{"compound": "hexagonal Sr₂Pd₂GeP", "space_group": "P6̄m2, no. 187", "system": "compare: mixture", "method": "PBEsol", "V_PBEsol [Å³/atom]": 22.65, "E_f (PBEsol) [eV atom⁻¹]": -0.856}
{"compound": "cubic WBe₂", "space_group": "Fd3̄m, no. 227", "method": "PBEsol", "bulk resistivity at room temperature [μΩ-cm]": 11.8}
{"compound": "tetragonal Zr₄ON₄", "space_group": "I4/m, no. 87", "method": "r2SCAN", "E_f [eV atom⁻¹]": -2.12}
{"compound": "trigonal platinum diselenide", "space_group": "P3̄m1, no. 164", "method": "r2SCAN", "average volume per atom [Å³/atom]": 23.3, "observed": "volume 20.18 Å³/atom (diffraction)"}
{"compound": "tetragonal Ta₂Se", "space_group": "P4/nmm, no. 129", "method": "r2SCAN+rVV10, for the best-conducting or the mean polarisation", "remark": "above a zero of ε1 at 0.88 eV that is too damped to count", "lowest plasmon resonance energy (max-conductivity or avg. polarization) [eV]": 22.16}
{"compound": "rhombohedral Sc₂Cd₆SnC", "space_group": "R3̄m, no. 166", "system": "wavelength: 532, thickness: 10", "method": "PBEsol, for the best-conducting or the mean polarisation", "lowest plasmon resonance energy (max-conductivity or avg. polarization) [eV]": 8.80}
{"compound": "Ag3TeI", "space_group": "Pmm2", "method": "PBE", "E_f [eV atom⁻¹]": -0.07}
{"compound": "orthorhombic CaMg₂GaN₃", "space_group": "Imm2, no. 44", "method": "r2SCAN", "calculated energy band gap [eV]": 1.87}
{"compound": "SrSnS3", "space_group": "Pnma", "method": "HSE06+D3", "magnetization M [Bohr magnetons per atom]": 0.00}
{"compound": "hexagonal Ac₂Os₂I", "space_group": "P6̄m2, no. 187", "method": "r2SCAN+rVV10", "calculated energy band gap [eV]": 0.00}
{"compound": "CuIn3Ir2S8", "space_group": "Imm2", "method": "HSE06", "calculated Eg (direct) [eV]": 1.40}
{"compound": "rhombohedral LiNi₂FeO₆", "space_group": "R3, no. 146", "method": "r2SCAN+U", "maximum atomic magnetic moment μ_max [μ_B]": 3.84, "μ_0M_s [T]": 0.64, "energy of the lowest non-ferromagnetic order relative to the ferromagnetic state [meV per magnetic atom]": 7}
{"compound": "NaTlBa2Te4", "space_group": "I-42m", "method": "r2SCAN", "magnetization M [Bohr magnetons per atom]": 0.00}
{"compound": "hexagonal ScRu₃Si₂", "space_group": "P6/mmm, no. 191", "method": "r2SCAN", "remark": "the magnetic order is undecided", "maximum atomic magnetic moment μ_max [μ_B]": 0.35, "μ_0M_s [T]": 0.12, "magnitude of the spin polarization at the Fermi level [%]": 18, "energy of the lowest non-ferromagnetic order relative to the ferromagnetic state [meV per magnetic atom]": 3.5}
{"compound": "CaFe2O4-type strontium yttrium oxide", "method": "r2SCAN", "optical permittivity ε_opt": 3.86, "frequency of the softest optical mode at the Brillouin-zone center [cm-1]": 71, "frequency of the highest optical mode at the Γ point (LO–TO splitting included) [cm-1]": 628, "mean polar phonon frequency [cm-1]": 157}
{"compound": "hexagonal Y₅Rh₃", "space_group": "P6₃/mcm, no. 193", "method": "r2SCAN", "degree of current spin polarization (negative when minority-spin dominated) [%]": 0.0, "smallest unscreened plasma frequency for any polarisation direction [eV]": 2.13, "maximum plasma frequency over all directions [eV]": 2.76, "resistivity scaling figure of merit ρ0 × λ [10⁻¹⁶ Ω m²]": 23.0, "ρλ along the best axis [10⁻¹⁶ Ω m²]": 16.0, "ρ0λ along the worst transport axis [10⁻¹⁶ Ω m²]": 29.6}
{"compound": "triclinic Pb₅Bi₂O₄F₈", "space_group": "P1̄, no. 2", "method": "r2SCAN", "ε∞ (r2SCAN)": 3.94}
{"compound": "Rb2SnF6", "space_group": "P-3m1", "method": "r2SCAN", "average volume per atom [Å³/atom]": 16.8}
{"compound": "Nb2O5", "space_group": "C2", "method": "r2SCAN", "E_f [eV atom⁻¹]": -2.89, "observed": "Nb2O5 (phase not stated): formation enthalpy -1903.3 kJ/mol"}
{"compound": "beta-lithium sulphate", "method": "r2SCAN", "calculated Eg (direct) [eV]": 6.95}
{"compound": "orthorhombic ZrSBr", "space_group": "Pmmn, no. 59", "method": "r2SCAN+rVV10, for the best-conducting or the mean polarisation", "lowest plasmon resonance energy (max-conductivity or avg. polarization) [eV]": 2.27}
{"compound": "cubic niobium phosphide", "space_group": "Fm3̄m, no. 225", "method": "r2SCAN+rVV10", "magnetization M [Bohr magnetons per atom]": 0.00}
{"compound": "CsCl-type CaTl", "system": "wavelength: 555, thickness: 10", "method": "PBEsol, for the best-conducting or the mean polarisation", "lowest plasmon resonance energy (max-conductivity or avg. polarization) [eV]": 10.11}
{"compound": "hexagonal Li₃Se", "space_group": "P6₃/m, no. 176", "method": "r2SCAN", "E_f [eV atom⁻¹]": -0.97}
{"compound": "Ge2P2S6", "space_group": "C2/m", "method": "DD-RSH-CAM with spin-orbit coupling", "calculated energy band gap [eV]": 1.79}
{"compound": "orthorhombic Y₂Ir", "space_group": "Pnma, no. 62", "method": "r2SCAN", "magnetization M [Bohr magnetons per atom]": 0.00}
{"compound": "orthorhombic Li₄ZnPF₃", "space_group": "Cmcm, no. 63", "method": "r2SCAN, harmonic", "r2SCAN frequency of the lowest optical mode at Γ (negative values denote imaginary frequencies) [cm-1]": 87, "highest q = 0 phonon frequency from the analytic part of the r2SCAN dynamical matrix [cm-1]": 577, "DFT (r2SCAN) frequency of the lowest-lying period-doubling lattice mode (imaginary taken as negative) [cm-1]": 47, "r2SCAN most negative phonon frequency (0 if no imaginary modes) [cm-1]": 0, "maximum phonon wavenumber at the r2SCAN level [cm-1]": 647, "mean vibrational frequency from the r²SCAN functional [cm-1]": 288}
{"compound": "tetragonal chromium sulfur bromide", "space_group": "I4₁md, no. 109", "method": "r2SCAN+rVV10", "E_f [eV atom⁻¹]": -1.03}
{"compound": "Te2ICl", "space_group": "R3m", "method": "vdW-DF-cx", "E_f [eV atom⁻¹]": -0.24}
{"compound": "rhombohedral BaSrNF", "space_group": "R3m, no. 160", "method": "r2SCAN", "magnetization M [Bohr magnetons per atom]": 0.00}
{"compound": "NaCl-type lanthanum phosphide", "method": "HSE06", "average volume per atom [Å³/atom]": 27.7, "observed": "volume 27.18 Å³/atom (diffraction)"}
{"compound": "SrHfN2", "space_group": "P63/mmc", "method": "r2SCAN+rVV10", "static dielectric constant ε0": 61.0}